BiBO3 (100) [P21/c, #14] (12.4 Å film) was studied in r2SCAN, where its surface energy equals 0.24 J/m2.

A neutral vacant oxygen site (site 2 of 4) in La3CuO6 [Cmc21, #36] (40-atom cell) was studied in r2SCAN, where its net spin moment of the cell equals 6 μB and its largest spin moment on one atom equals 0.895 μB.

Within PET-MAD-S 1.6 (machine-learned potential), a neutral Zn interstitial in Y2ScZn [P4mm] (32-atom cell, from the pure elements) is found to have a formation energy of 0.37 eV.

A neutral Ti-on-Te antisite (site 6 of 7) in Zr3TiSeTe7 [P3m1] (36-atom cell, from the pure elements) was studied in PET-OMat-S (machine-learned potential) (remark: doubtful: it includes the strain energy of another functional's geometry), where its formation energy equals 2.84 eV.

A neutral Al vacancy (5-fold site) in BaAuAl6 [P4/mmm] (32-atom cell) was studied in PBEsol, where its density of states within about 0.4 eV of the Fermi level equals 0.294 states/eV per atom.

Experiment gives ScBiO3 (C2) a volume of 13.73 Å³/atom (diffraction). ScBiO3 [P21/c, #14] was studied in PBEsol, where its volume equals 13.7 Å³/atom.

AgCuZn2 (100) [I-4m2, #119] (9.3 Å film) was studied in SCAN+rVV10 (remark: doubtful: it includes the strain energy of another functional's geometry), where its surface energy equals 1.48 J/m2.

The (001) surface of CoGeO3 [C2/c] (7.4 Å film) was studied in HSE06, where its ionization energy equals 7.38 eV.

Cd5ZnS5Te [P3m1, #156] was studied in mBEEF (remark: doubtful), where its calculated widest gap near the Fermi level equals 0.359 eV.

CdHg2SeTe2 (100) [Imm2, #44] (6.8 Å film) was studied in HISS+SOC, where its calculated smallest direct gap equals 1.536 eV.

Within WC, Pt3Au [Pmmm] (remark: doubtful: it includes the strain energy of another functional's geometry) is found to have a formation energy of 0.06 eV/atom.

Within vdW-DF2, a two-dimensional structure of NbMo2SSe5 [Cm, #8] (2 layers) is found to have a density of states within about 0.2 eV of the Fermi level of 0.399 states/eV per atom.

Within r2SCAN+D3(BJ)-ATM, Rb2PdF6 [Fm-3m] is found to have a formation energy of -2.36 eV/atom.

Within PET-OMat-S (machine-learned potential), a substitutional iodine impurity at the tellurium site (site 3 of 5) in Pb4Sn2STe5 [P3m1, #156] (1 in 20) is found to have a substitution energy of -0.23 eV.

Within r2SCAN, NbW4 (100) [C2/m, #12] (13.0 Å film) is found to have a density of states within about 0.2 eV of the Fermi level of 0.568 states/eV per atom.

Within LDA, a neutral S vacancy (site 4 of 4) in Zn2SSe [Pm] (32-atom cell) is found to have a calculated widest gap near the Fermi level of 1.417 eV and a calculated gap between filled and empty levels of 1.417 eV.